| Formula | Space group | Functional | Clamped-ion permittivity ε∞ computed with the r2SCAN functional | measured |
|---|---|---|---|---|
| RbLaO2 | R-3m, #166 | DFT-r2SCAN | 3.53 | - |
| AgZn2GaTe4 | P-42m, #111 | DFT-r2SCAN | 9.24 | - |
| tin tungstate (SnWO4) | Pmmn, #59 | DFT-r2SCAN | 3.65 | - |
| cadmium diarsenide (CdAs2) | I4_122, #98 | DFT-r2SCAN | 12.46 | electronic permittivity 10 (high-frequency reflectivity) |
| SrMg2Sb2 | P-3m1 | DFT-r2SCAN | 8.48 | - |
| rock-salt lithium chloride | - | DFT-r2SCAN | 2.83 | electronic permittivity 2.78 |
| sodium tetrafluoroantimonate (NaSbF4) | P2/c, #13 | DFT-r2SCAN | 2.12 | - |
| GaSbCl | P-3m1, #164 | DFT-r2SCAN | 7.76 | - |
| ordered In0.5Ga0.5Te | R3m, #160 | DFT-r2SCAN | 9.46 | - |
| LuSbO4 | I4_1/a, #88 | DFT-r2SCAN | 4.24 | - |
| mercuric iodide (HgI2) | I-42d, #122 | DFT-r2SCAN | 5.35 | - |
| Li7BiO6 | R3m, #160 | DFT-r2SCAN | 3.25 | - |
| LuSI | Pmmn, #59 | DFT-r2SCAN | 4.57 | - |
| ordered Cs2Sn0.5Si0.5P2 | I222, #23 | DFT-r2SCAN | 5.33 | - |
| cadmium pyroborate (Cd2B2O5) | P-1, #2 | DFT-r2SCAN | 3.23 | - |
| RbHTe | R3m, #160 | DFT-r2SCAN | 3.27 | - |
| KBr2Cl | P2_1/m, #11 | DFT-r2SCAN | 4.29 | - |
| sodium trichloride (NaCl3) | R-3m, #166 | DFT-r2SCAN | 3.09 | - |
| RbZn(CO3)F | P-6, #174 | DFT-r2SCAN | 2.52 | - |
| In3I2Cl | C2/m, #12 | DFT-r2SCAN | 8.14 | - |
| cesium silver antimony chloride double perovskite | - | DFT-r2SCAN | 4.10 | - |
| alpha-BaZn2P2 | - | DFT-r2SCAN | 10.96 | - |
| paralaurionite (lead hydroxychloride) | - | DFT-r2SCAN | 4.34 | - |
| iodine pentoxide (I2O5) | C2, #5 | DFT-r2SCAN | 4.48 | - |